Simulation summary

[HSE06] NdAsO4 (P21/c) (remark: 4f levels left out): calculated direct band gap = 6.29 eV
[PBE0] La2Si3O9 (P63/m): calculated direct band gap = 7.21 eV, D_calc = 4.07 g/cm³, ΔE vs. competing phases = 35 meV atom⁻¹
[r2SCANh] CaBiTaO5 (Pbca): calculated direct band gap = 4.32 eV, calculated fundamental gap including spin–orbit effects = 3.98 eV, D_calc = 7.43 g/cm³, ΔE vs. competing phases = 31 meV atom⁻¹
[r2SCAN] tetragonal magnesium germanium phosphide (I-42d, #122): calculated direct band gap = 1.73 eV [experiment: MgGeP2 (sphalerite, F-43m): band gap = 2.0 eV]
[r2SCANh] chalcopyrite CuGaTe2 (I-42d): calculated direct band gap = 1.33 eV, calculated fundamental gap including spin–orbit effects = 1.13 eV, D_calc = 5.92 g/cm³, ΔE vs. competing phases = -60 meV atom⁻¹ [experiment: band gap = 1.23 eV (chalcopyrite), band gap = 1.18 eV (chalcopyrite), density = 5.99 g/cm³ (chalcopyrite)]
[HSE06] orthorhombic Ta2Pt3S8 (Pbam, #55): calculated direct band gap = 1.31 eV
[HSE06] SrTa8O14 (Pbam): calculated direct band gap = 1.11 eV
[HSE06] CuZnGaSe3 (Cm): calculated direct band gap = 1.25 eV
[r2SCAN+U] trigonal Al4V2O9 (P-3c1, #165): calculated direct band gap = 1.12 eV
[HSE06+D3] orthorhombic Zr3O3N2 (Cmcm, #63): calculated direct band gap = 4.29 eV, D_calc = 5.22 g/cm³, ΔE vs. competing phases = 46 meV atom⁻¹
[HSE06] monoclinic CaMg2Ga2N4 (Cm, #8): calculated direct band gap = 2.87 eV, D_calc = 4.20 g/cm³, ΔE vs. competing phases = 14 meV atom⁻¹
[HSE06] monoclinic Cu2ZnSiTe2Se2 (C2, #5): calculated direct band gap = 1.36 eV
[HSE06] monoclinic barium orthotitanate: calculated direct band gap = 5.88 eV, calculated fundamental gap including spin–orbit effects = 5.76 eV, D_calc = 5.15 g/cm³, ΔE vs. competing phases = -41 meV atom⁻¹ [experiment: density = 5.3 g/cm³ (pycnometric)]
[HSE06] monoclinic BeSiAsP (Cc, #9): calculated direct band gap = 1.69 eV
[HSE06] BaCdO2 (Pnma): calculated direct band gap = 2.36 eV
[HSE06] trigonal InAlN2 (P3m1, #156): calculated direct band gap = 2.16 eV, D_calc = 5.49 g/cm³, ΔE vs. competing phases = 166 meV atom⁻¹ [experiment: Al0.5In0.5N (alloy, wurtzite, P63mc): optical gap = 2.56 eV (film, sputtered on sapphire, degenerate n-type 10^20-10^21 cm-3, Burstein-Moss shifted)]
[HSE06] stannite Cu2ZnGeS4 (I-42m): calculated direct band gap = 1.70 eV, calculated fundamental gap including spin–orbit effects = 1.69 eV, D_calc = 4.32 g/cm³, ΔE vs. competing phases = 6 meV atom⁻¹ [experiment: band gap = 2.25 eV (stannite, 300 K, direct), density = 4.354 g/cm³ (stannite, 300 K, X-ray)]
[HSE06+D3] tetragonal Cd2SeS (I-42d, #122): calculated direct band gap = 1.85 eV, D_calc = 5.35 g/cm³, ΔE vs. competing phases = 3 meV atom⁻¹
[HSE06] AgBiP2S6 (P-1): calculated direct band gap = 2.14 eV [experiment: band gap = 1.7 eV (powder, 295 K, diffuse reflectance)]
[r2SCAN] orthorhombic CaAgPO4 (Cmcm, #63): calculated direct band gap = 3.44 eV
[HSE06] orthorhombic La2ZnO4 (Pnma, #62): calculated direct band gap = 4.40 eV, calculated fundamental gap including spin–orbit effects = 4.36 eV, D_calc = 5.60 g/cm³, ΔE vs. competing phases = 36 meV atom⁻¹
[HSE06] trigonal Li2Ca3Zn2P4 (P-3m1, #164): calculated direct band gap = 1.56 eV
[HSE06] cubic Na6CdI8 (Fm-3m, #225): calculated direct band gap = 3.60 eV, D_calc = 3.88 g/cm³, ΔE vs. competing phases = 7 meV atom⁻¹
[HSE06] orthorhombic Nd2MgO4 (Pnma, #62) (remark: 4f levels left out): calculated direct band gap = 4.41 eV, calculated fundamental gap including spin–orbit effects = 4.34 eV
[HSE06] orthorhombic Sr3Hf2O7 (Cmcm, #63): calculated direct band gap = 5.60 eV
[HSE06] cubic K2LiAlF6: calculated direct band gap = 10.36 eV
[HSE06+D3] chalcopyrite cadmium silicon arsenide (I-42d, #122): calculated direct band gap = 1.69 eV, calculated fundamental gap including spin–orbit effects = 1.64 eV, D_calc = 5.24 g/cm³, ΔE vs. competing phases = -45 meV atom⁻¹ [experiment: band gap = 1.6 eV, band gap = 1.55 eV (chalcopyrite), density = 5.12 g/cm³ (chalcopyrite, X-ray density, X-ray diffraction)]
[r2SCAN+U] O3-potassium chromite: calculated direct band gap = 3.24 eV
[HSE06] Ba3Hf2O7 (I4/mmm): calculated direct band gap = 5.29 eV
[HSE06] monoclinic Zn2Ge2AsP3 (C2, #5): calculated direct band gap = 1.94 eV, D_calc = 4.44 g/cm³, ΔE vs. competing phases = 4 meV atom⁻¹
[HSE06] Cu2ZnSnTe3Se (P1): calculated direct band gap = 0.70 eV
[HSE06] tetragonal NdZnAsO (P4/nmm, #129) (remark: 4f levels left out): calculated direct band gap = 1.64 eV [experiment: band gap = 1.9 eV (optical)]